{"compound": "In4Bi intermetallic", "space_group": "P-3m1", "system": "+0.8% uniaxial strain along [1-100]", "method": "r²SCAN", "remark": "without LO-TO splitting", "maximum zone-center phonon frequency (no LO-TO splitting) [cm⁻¹]": 112}
{"compound": "zinc vanadium oxide ZnV2O6", "space_group": "Amm2", "system": "at 2 GPa", "method": "PBEsol", "remark": "without LO-TO splitting", "maximum zone-center phonon frequency (no LO-TO splitting) [cm⁻¹]": 1062, "measured": "ZnV2O6 (C2/m) at ambient pressure: highest zone-centre phonon 914 cm⁻¹ (powder, Raman)"}
{"compound": "indium antimonide InSb", "system": "+3.6% uniaxial strain along [110]", "method": "LDA", "remark": "without LO-TO splitting", "maximum zone-center phonon frequency (no LO-TO splitting) [cm⁻¹]": 177, "measured": "unstrained InSb (F-43m): highest zone-centre phonon 184.8 cm⁻¹"}
{"compound": "Nb2Cr3Mo", "space_group": "R-3m", "method": "PBEsol", "remark": "without LO-TO splitting", "maximum zone-center phonon frequency (no LO-TO splitting) [cm⁻¹]": 402}
{"compound": "ScSb2Se2S2Br", "space_group": "C2/m", "system": "-2% uniaxial strain along [010]", "method": "SevenNet-0+D3(BJ) (machine-learned potential)", "remark": "without LO-TO splitting", "maximum zone-center phonon frequency (no LO-TO splitting) [cm⁻¹]": 288}
{"compound": "In3AlP3Sb", "space_group": "Pmm2", "system": "+3% biaxial strain in the (100) plane, other dimensions held", "method": "PBEsol", "remark": "without LO-TO splitting", "maximum zone-center phonon frequency (no LO-TO splitting) [cm⁻¹]": 345}
{"compound": "Zr2ZnAl3 intermetallic", "space_group": "R-3m", "method": "HSE06", "remark": "without LO-TO splitting", "maximum zone-center phonon frequency (no LO-TO splitting) [cm⁻¹]": 465}
{"compound": "WMoNiAl intermetallic", "space_group": "F-43m", "method": "r²SCAN", "remark": "without LO-TO splitting", "maximum zone-center phonon frequency (no LO-TO splitting) [cm⁻¹]": 316}
{"compound": "zirconium titanium palladium silicide ZrTi2Pd3Si3", "space_group": "P3m1", "method": "PET-OMat-S (machine-learned potential)", "remark": "without LO-TO splitting", "maximum zone-center phonon frequency (no LO-TO splitting) [cm⁻¹]": 310}
{"compound": "hafnium selenide Hf3Se2", "space_group": "I4/mmm", "system": "on the lattice of Hf3Te2", "method": "r²SCAN+D3(BJ)", "remark": "without LO-TO splitting", "maximum zone-center phonon frequency (no LO-TO splitting) [cm⁻¹]": 205}
{"compound": "Cd4Zn3S6Se", "space_group": "R3m", "system": "at 1 GPa", "method": "MACE-MPA-0 (machine-learned potential)", "remark": "without LO-TO splitting", "maximum zone-center phonon frequency (no LO-TO splitting) [cm⁻¹]": 316}
{"compound": "titanium rhodium silicide Ti2RhSi2", "space_group": "P4/mbm", "method": "PET-OMat-S (machine-learned potential)", "remark": "without LO-TO splitting", "maximum zone-center phonon frequency (no LO-TO splitting) [cm⁻¹]": 458}